crystal  space group  system  observed  theory  remark  computed band gap [eV]
Al3As2Sb  Imm2  -  -  SCAN+rVV10  -  1.2
PdV2N  R3m  -  -  hybrid DFT (HSE06)  -  0.0
MgGeN2  R-3m  -3% biaxial strain in the (10-10) plane, other dimensions held  MgGeN2 (Pna21): band gap 4.28 eV (film, optical transmittance)  hybrid DFT (HSE06)  -  4.1
IrMn3Hf2  R-3m  (11-20) in-plane biaxial strain of -3%  -  HSEsol  not the ground state  0.0
BaO  P63/mmc  started as wurtzite  BaO (Fm-3m): band gap 4.2 eV (single crystal)  HISS+SOC  -  4.0
TiAu5  Cmmm  at 10 GPa  -  PBEsol+DMFT  -  0.0
Ba2Al2O5  C2/m  -  -  hybrid DFT (HSE06)  -  5.2
V4WMo  F-43m  -  -  DFT (PBEsol)  -  0.0
La3GdY4Bi4  C2/m  -  -  hybrid DFT (HSE06)  -  0.0
Ga2MgSe4  I-42m  -  Ga2MgSe4 (defect chalcopyrite-like, tetragonal, I-4): band gap 2.96 eV (powder, 300 K, UV-Vis-NIR diffuse reflectance)  Hartree-Fock  -  8.4
MgTe  F-43m  -  band gap 3.4 eV (zincblende, direct, low temperature)  optB88-vdW  -  2.4
Cd2SnSSe2  P3m1  -  -  hybrid DFT (HSE06)  -  0.3